C54 TiSi2 in Fddd (+1.5% uniaxial strain along [100]) was studied in PBEsol, where its calculated energy band gap equals 0.00 eV. Experimentally, unstrained TiSi2 (face-centred orthorhombic, Fddd) has a band gap of 0 eV (a metal, no gap).
trigonal As2 Pt1 in P$\bar{3}$m1 (C2/m starting geometry) was studied in PBE+D3(BJ), where its volume per atom equals 18.0 A^3/atom. When As2 Pt1 (Pa-3) is measured, the volume is 17.71 Å³/atom (diffraction).